r2SCAN run on TiAgZnGa intermetallic in P4mm finished: resistivity from phonons at 300 K (in the basal plane) = 18.11 μΩ cm, resistivity from phonons at 300 K (along c) = 18.03 μΩ cm, electron-phonon coupling constant λ = 0.287, electrons' mean free path at 300 K = 8.345 nm
r2SCAN run on MgTiRu2 in P4/mmm, on the lattice of MgVRu2 finished: resistivity from phonons at 300 K (in the basal plane) = 13.85 μΩ cm, resistivity from phonons at 300 K (along c) = 18.09 μΩ cm, electron-phonon coupling constant λ = 0.551, electrons' mean free path at 300 K = 5.423 nm
PBEsol run on Ag₃In intermetallic in P6₃/mmc, cell parameters taken from Pd₃In finished: resistivity from phonons at 300 K (in the basal plane) = 4.108 μΩ cm, resistivity from phonons at 300 K (along c) = 2.928 μΩ cm, electron-phonon coupling constant λ = 0.209, electrons' mean free path at 300 K = 26.84 nm
PBEsol run on Sc₂TeS in P6₃/mmc, biaxially strained by -1.2% in the (0001) plane finished: resistivity from phonons at 300 K (in the basal plane) = 19.98 μΩ cm, resistivity from phonons at 300 K (along c) = 36.45 μΩ cm, electron-phonon coupling constant λ = 0.109, electrons' mean free path at 300 K = 18.82 nm
r2SCAN run on tantalum vanadium nitride TaVN in P-3m1, cell parameters taken from TaNbN finished: resistivity from phonons at 300 K (in the basal plane) = 41.83 μΩ cm, resistivity from phonons at 300 K (along c) = 42.41 μΩ cm, electron-phonon coupling constant λ = 0.700, electrons' mean free path at 300 K = 2.909 nm
r2SCAN run on Sc₃NiAl₅ intermetallic in P-62m, cell parameters taken from La₃NiAl₅ finished: resistivity from phonons at 300 K (in the basal plane) = 43.20 μΩ cm, resistivity from phonons at 300 K (along c) = 72.30 μΩ cm, electron-phonon coupling constant λ = 0.307, electrons' mean free path at 300 K = 6.210 nm
r2SCAN run on titanium tantalum niobium carbide Ti₂TaNbC₄ in P4mm finished: resistivity from phonons at 300 K (in the basal plane) = 16.86 μΩ cm, resistivity from phonons at 300 K (along c) = 36.92 μΩ cm, electron-phonon coupling constant λ = 0.471, electrons' mean free path at 300 K = 6.329 nm
r2SCAN run on Zr₄SeS in P-6m2 finished: resistivity from phonons at 300 K (in the basal plane) = 71.95 μΩ cm, resistivity from phonons at 300 K (along c) = 85.26 μΩ cm, electron-phonon coupling constant λ = 0.301, electrons' mean free path at 300 K = 4.844 nm
PBEsol run on Nb₃VSi₂C₂ in P3m1, cell parameters taken from Nb₃VGa₂C₂ finished: resistivity from phonons at 300 K (in the basal plane) = 19.59 μΩ cm, resistivity from phonons at 300 K (along c) = 59.14 μΩ cm, electron-phonon coupling constant λ = 0.598, electrons' mean free path at 300 K = 4.397 nm
r2SCAN run on TiIr₂Au intermetallic in P4/mmm finished: resistivity from phonons at 300 K (in the basal plane) = 21.58 μΩ cm, resistivity from phonons at 300 K (along c) = 25.89 μΩ cm, electron-phonon coupling constant λ = 0.365, electrons' mean free path at 300 K = 5.480 nm
r2SCAN run on yttrium gallium silicide YGa₂Si₂ in P-3m1 finished: resistivity from phonons at 300 K (in the basal plane) = 14.35 μΩ cm, resistivity from phonons at 300 K (along c) = 33.23 μΩ cm, electron-phonon coupling constant λ = 0.327, electrons' mean free path at 300 K = 11.73 nm
r2SCAN run on ScGeS in P4/nmm finished: resistivity from phonons at 300 K (in the basal plane) = 15.43 μΩ cm, resistivity from phonons at 300 K (along c) = 288.6 μΩ cm, electron-phonon coupling constant λ = 0.670, electrons' mean free path at 300 K = 6.663 nm
r2SCAN run on barium silicide BaSi₂ in I4₁/amd finished: resistivity from phonons at 300 K (in the basal plane) = 57.29 μΩ cm, resistivity from phonons at 300 K (along c) = 96.09 μΩ cm, electron-phonon coupling constant λ = 0.501, electrons' mean free path at 300 K = 4.983 nm
PBEsol run on LuNi₂B₂C in I4/mmm, +1.5% strain along the [001] axis, no transverse cell relaxation finished: resistivity from phonons at 300 K (in the basal plane) = 40.86 μΩ cm, resistivity from phonons at 300 K (along c) = 40.01 μΩ cm, electron-phonon coupling constant λ = 1.069, electrons' mean free path at 300 K = 3.106 nm [measured: unstrained LuNi2B2C (I4/mmm): resistivity = 46.8 μΩ cm (single crystal, in the basal plane, 295 K, in-plane resistivity), resistivity = 36 μΩ cm (single crystal, 300 K, dc transport), electron–phonon coupling constant = 1.14 (single crystal, by McMillan's formula, from Tc and the Debye temperature)]
r2SCAN run on CdAu₅Al intermetallic in P4/mmm finished: resistivity from phonons at 300 K (in the basal plane) = 9.586 μΩ cm, resistivity from phonons at 300 K (along c) = 8.352 μΩ cm, electron-phonon coupling constant λ = 0.448, electrons' mean free path at 300 K = 11.77 nm
r2SCAN run on lutetium nitride Lu₂N in P-3m1 finished: resistivity from phonons at 300 K (in the basal plane) = 42.14 μΩ cm, resistivity from phonons at 300 K (along c) = 52.58 μΩ cm, electron-phonon coupling constant λ = 0.455, electrons' mean free path at 300 K = 3.437 nm